Simulation summary

Ag<sub>2</sub>GeS<sub>3</sub> (Cmc2<sub>1</sub>, no. 36) by the study of doping limits (r²SCAN+rVV10, against HSE06's band edges) -> p-type pinning energy relative to the VBM -0.10 eV
B2 PdSc by r²SCAN+rVV10 -> volume per atom 18 Å³ per atom [experimental value: volume 17.69 Å³/atom (diffraction)]
In<sub>2</sub>SeS (P3m1, no. 156) by optB86b-vdW -> formation energy per atom -0.4 eV atom⁻¹
Ti<sub>2</sub>ZrN (Cmmm, no. 65) by r2SCAN -> lowest antisite pair formation energy 0.66 eV